Calculations on AgRa₂O₄ (I4/mmm) with anisotropic Eliashberg theory in PBEsol yield a critical temperature within the anisotropic Migdal–Eliashberg formalism of 0.2 K.

Calculations on Ni₂KSe₂ (I4/mmm) with anisotropic Eliashberg theory in PBEsol yield a critical temperature within the anisotropic Migdal–Eliashberg formalism of 4.2 K. Experimentally, Ni2KSe2 (I4/mmm) has a superconducting temperature of 0.8 K (by heat capacity, on a powder).

With anisotropic Eliashberg theory in PBEsol, we obtain for Ti3As2Te2 (R-3m) a critical temperature within the anisotropic Migdal–Eliashberg formalism of 0.6 K.

Calculations on cubic Laves phase Mg₂Th with anisotropic Eliashberg theory in PBEsol yield a critical temperature within the anisotropic Migdal–Eliashberg formalism of 1.4 K.

Calculations on SrPd2As2 (I4/mmm) with anisotropic Eliashberg theory in PBEsol yield a critical temperature within the anisotropic Migdal–Eliashberg formalism of 2.0 K. When it is measured, the superconducting temperature is 0.92 K (from the jump in heat capacity, on a single crystal).

Calculations on RuB3 (P-6m2) with anisotropic Eliashberg theory in PBEsol yield a critical temperature within the anisotropic Migdal–Eliashberg formalism of 5.6 K.

With anisotropic Eliashberg theory in PBEsol, we obtain for PbK₈ (R3̄) a critical temperature within the anisotropic Migdal–Eliashberg formalism of 0.0 K.

With anisotropic Eliashberg theory in PBEsol, we obtain for SrPtGe2As (I4mm) a critical temperature within the anisotropic Migdal–Eliashberg formalism of 0.0 K.

Calculations on NiAs-type titanium arsenide (P6₃/mmc) with anisotropic Eliashberg theory in PBEsol yield a critical temperature within the anisotropic Migdal–Eliashberg formalism of 0.2 K.

Calculations on CdAgAc₂ (Fm3̄m) with anisotropic Eliashberg theory in PBEsol yield a critical temperature within the anisotropic Migdal–Eliashberg formalism of 2.6 K.